Calculated properties

* ruthenium oxide RuO4 (space group C2/c): optB86b-vdW calculated band gap 2.39 eV
* Mn3VS4 (space group Pm-3m): DFT-HSE06 calculated band gap 3.00 eV
* lithium palladium beryllium boride LiPd2Be13B2 (space group P-6m2): DFT-r2SCAN calculated band gap 0.00 eV
* NpTa3B4O16 (space group C222): DFT-r2SCAN calculated band gap 1.04 eV
* LuSi3O (space group P-3m1): r²SCAN+rVV10 calculated band gap 1.00 eV
* AuSbTe (space group P212121): DFT-HSE06 calculated band gap 0.49 eV
* cotunnite HfO2 (space group Pnma): DFT-r2SCAN calculated band gap 3.98 eV [measured: HfO2 (phase not stated): band gap 6.0 eV (gate dielectric)]
* copper cadmium zinc oxide Cu4CdZnO8 (space group I-4): DFT-r2SCAN calculated band gap 0.70 eV
* Si5C2N4 (space group P31m): DFT-HSE06 calculated band gap 5.19 eV
* W7Te12S14 (space group P3): DFT-HSE06 calculated band gap 1.13 eV
* VO2F (space group Pmm2): r²SCAN+U calculated band gap 1.66 eV
* Hg4Zn3Se2S5 (space group C2): TASK calculated band gap 1.16 eV
* Hf2GeN4 (space group Fd-3m): DFT-HSE06 calculated band gap 0.00 eV
* thallium yttrium sulfide TlYS2 (space group R-3m): DFT-HSE06 calculated band gap 2.07 eV
* GeS (space group C2/m): DFT-HSE06 calculated band gap 1.48 eV [measured: GeS (orthorhombic layered, Pnma): band gap 1.69 eV (80 K, optical absorption)]
* lithium magnesium indium sulfide LiMg6InS8 (space group Fm-3m): DFT-r2SCAN calculated band gap 2.41 eV
* AgNbS2 (space group R3m): DFT-HSE06 calculated band gap 0.00 eV
* scandium zirconium nitride ScZrN2 (space group P63/mmc): DFT-PBEsol calculated band gap 0.00 eV
* rubidium thallium sulfide RbTlS2 (space group I4/mcm): DFT-HSE06 calculated band gap 2.36 eV
* ZnO (space group P42/mnm): DD-RSH-CAM with spin-orbit coupling calculated band gap 4.04 eV [measured: ZnO (phase not stated): band gap 3.2 eV (near room temperature)]
* PbSnGeTe3 (space group Cm): r²SCAN+rVV10 calculated band gap 0.59 eV
* Ba2MgAsP (space group Cmc21): r²SCAN+rVV10 calculated band gap 1.25 eV
* SrTa2Si4O14 (space group Amm2): DD-RSH-CAM with spin-orbit coupling calculated band gap 8.34 eV
* Rb2Na2Sn2Sb2BrCl (space group R3m): HSE06+D3 calculated band gap 1.69 eV
* GeTe2S8O18F6 (space group P-1): HSE06+D3 calculated band gap 2.13 eV
* rubidium sodium niobium selenide RbNaNb2Se4 (space group P63/mmc): r²SCAN+rVV10 calculated band gap 0.85 eV
* SrRh2O4 (space group P21/m): DFT-HSE06 calculated band gap 3.20 eV
* Ca7Ge2Bi2 (space group R-3m): DFT-HSE06 calculated band gap 1.16 eV
* La2MgC4 (space group P4/mbm): DFT-HSE06 calculated band gap 0.00 eV
* Y2CS (space group P63/mmc): evGW0 calculated band gap 0.79 eV
* K2NaAgAl4S8 (space group P21/c): r²SCAN+rVV10 calculated band gap 3.16 eV
* intermetallic MnIn (space group P4/mmm): DFT-r2SCAN calculated band gap 0.00 eV